Calculated properties

Eu1 Hg1 (Pm-3m)
functional: r²SCAN
volume: 28.9 Å³/atom
experimental value: volume 29.21 Å³/atom (diffraction)

Ba1 Cr1 O4 (Cmcm), (001) slab, 11.9 Å thick film
functional: v2-sregTM
electron affinity: 4.31 eV

Al1 O4 W1 (P21/c)
functional: BEEF-vdW
computed band gap: 0.00 eV

Cl3 Co1 (R-3), 2D sheet, thickness 1 layer
functional: r²SCAN+rVV10
mean distance to the nearest neighbour: 2.237 Å
height between the outermost atoms: 2.534 Å
lattice constant a: 5.713 Å

InNbO4 (P2/c), (010) surface, 11.6 Å film
functional: HSE03
electron affinity: 3.27 eV

Mo3 S10 Ti2 (Cm), 2D sheet, thickness 1 layer
functional: HSE06+D3(BJ)
remark: doubtful: the gap is so narrow that the bands may be crossed or inverted
computed band gap: 0.10 eV

Cu6Zn5Ge (P2/m), (001) surface, 12.7 Å film
functional: LDA
remark: doubtful: it includes the strain energy of another functional's geometry
surface energy: 1.42 J/m2

Fe1 La1 Sn3 (I4mm), (100) slab, 9.3 Å thick film
functional: GGA-PBEsol
mean distance to the nearest neighbour: 2.652 Å
distance between the film's outermost nuclei: 7.521 Å
shortest distance between two atoms: 2.434 Å

Au1 Co1 S2 (R-3m)
functional: GGA-PBEsol
elastic constant C33: 344.8 GPa
elastic constant C44: 27.91 GPa
Poisson's ratio (Hill average): 0.328
longitudinal speed of sound in a polycrystal: 4.735 km/s
transverse speed of sound in a polycrystal: 2.396 km/s
elastic Debye temperature: 314.7 K

Al4 Ir1 Si2 Y1 (P4/mmm), Ge on the Al site, 1 out of 16
functional: r²SCAN+rVV10
substitution energy: 1.03 eV

Sc4 Y1 (I4/m), (110) slab, 10.4 Å thick film
functional: HSE
work function: 3.07 eV

Ir1 O4 Rb4 (I4/m), (100) slab, 16.3 Å thick film
functional: r²SCAN
remark: not the ground state
largest spin moment on one atom: 1.360 μB

Be1 Hg1 S2 (I-42d), Ag on the Be site, 1 out of 8
functional: HSE
computed gap between filled and empty levels: 0.000 eV

Ba2SiS4 (P21/m), neutral Li interstitial, 28-atom cell
functional: HSE
computed gap between filled and empty levels: 0.000 eV

Al2 As3 Ga4 N3 (R3)
functional: r²SCAN
volume: 16.3 Å³/atom

Co6 W7 (R-3m), (10-11) slab, 4.1 Å thick film
functional: MACE-MPA-0 (machine-learned potential)
surface energy: 3.13 J/m2

MgCd2ZnTeS3 (Cm)
functional: SCAN+rVV10
volume: 25.0 Å³/atom

Nb1 Se5 (Cmcm), 2D sheet, thickness 1 layer
functional: rVV10
remark: doubtful
work function: 4.49 eV

Mo1 Se8 Ti2 W1 (Imm2)
functional: SG4
density of states within about 0.4 eV of the Fermi level: 0.309 states/eV per atom

CrFe2Al (P4/mmm), neutral Al vacancy, 32-atom cell, from the pure elements
functional: r²SCAN+rVV10
remark: doubtful: the cells may be in different spin or electronic states, so their differences needn't come from the stated change
formation energy: 2.43 eV

Ca1 Ir2 Sn2 (P4/nmm), neutral antisite Ir on the Sn sublattice (4-fold site), 30-atom simulation cell
functional: HSE
density of states within about 0.4 eV of the Fermi level: 0.383 states/eV per atom

Au1 Rb1 S2 Zn1 (C2/m), As on the S site, 1 out of 12
functional: r²SCAN
substitution energy: 2.25 eV

Hf1 Mn1 Si1 (Pnma)
functional: MVS
density of states within about 0.4 eV of the Fermi level: 0.500 states/eV per atom
spin polarisation near the Fermi level: -37.40 %
largest spin moment on one atom: 3.032 μB

Al2 Cs2 P2 S1 (C2/m), (010) slab, 4.0 Å thick film
functional: HSE
electron affinity: 1.40 eV